Computed values

F12K4Mn3Zn (Im-3m) was studied in PBE+U, where its length of lattice vector a equals 8.457 Å.
ordered Sn0.25Ge0.75 (R3m) (+2% [0001] uniaxial strain) was studied in DFT (PBEsol), where its V/N equals 26.1 Å³ per atom.
Within DFT-LDA, ordered NbW0.5Mo0.5 (P2/m) is found to have a wavenumber of the lowest-lying optical phonon at the Brillouin zone centre (negative if imaginary) of 153.2 cm⁻¹.
Within r2SCAN meta-GGA, TiSn3S4Se4 (Cm) is found to have a formation energy from the elements of -0.65 eV/atom.
ordered AlP0.875As0.125 (Cm) was studied in MACE-MPA-0+D3(BJ) (machine-learned potential), where its wavenumber of the lowest-lying optical phonon at the Brillouin zone centre (negative if imaginary) equals 94.52 cm⁻¹.
Within SevenNet-0 (machine-learned potential), CaAl2Si2 (P-3m1) (+3% biaxial strain in the (0001) plane) is found to have a strain energy of 8.210 meV per atom and a mean in-plane normal stress in the tension-positive convention of 2.033 GPa.
Zn4S3Se (P3m1) (+0.5% biaxial strain in the (0001) plane) was studied in HSE06@PBE, where its theoretical energy band gap equals 2.73 eV.
Sc3AlSi (Pm-3m) was studied in DFT (PBE), where its wavenumber of the lowest-lying optical phonon at the Brillouin zone centre (negative if imaginary) equals 54.00 cm⁻¹.
Ag3As (Pmm2) was studied in r2SCAN meta-GGA, where its DOS within ~0.2 eV of EF equals 0.295 states/eV per atom and its mean Fermi velocity ⟨vF⟩ equals 7.656 10⁵ m/s.
Within PET-OMat-S (machine-learned potential), Tl3AsSe2S (Cm) (+2.25% biaxial strain in the (001) plane) is found to have a V/N of 31.6 Å³ per atom.
AlCaO5V (P3121) was studied in PBE+U, where its magnetic moment equals 0.00 μB per atom.
Within DFT-LDA, Cl4Zr (P2/c) (under biaxial strain of +1.5% in the (010) plane) is found to have a strain energy of 1.238 meV per atom and a mean in-plane normal stress in the tension-positive convention of 0.512 GPa.
FeGa3 (P42/mnm) (under biaxial strain of +2.4% in the (001) plane) was studied in DFT (PBEsol) (remark: doubtful: the gap is so narrow that the bands may be inverted), where its harmonic average of the effective mass of holes over crystal directions equals 0.595 m₀.
Within DFT (PBEsol), CsCl-type AlFe (+1.6% (001) biaxial strain, out-of-plane dimension fixed) is found to have a magnetic moment of 0.36 μB per atom.
B2CoMn (I-4m2) was studied in DFT-LDA, where its V/N equals 7.7 Å³ per atom.
Within PET-MAD-S 1.6 (machine-learned potential), Cl6K2Sn (Fm-3m) (+1.2% [110] uniaxial strain) is found to have a V/N of 28.0 Å³ per atom. When unstrained Cl6K2Sn (Fm-3m) is measured, the volume is 27.64 Å³/atom (diffraction).